Benchmark for orthorhombic Gd2Mo3O12

Volume. In the lab it is 17.03 Å³/atom (diffraction). Calculations give 17.13 Å³/atom with r²SCAN+U and 17.11 Å³/atom with r²SCAN.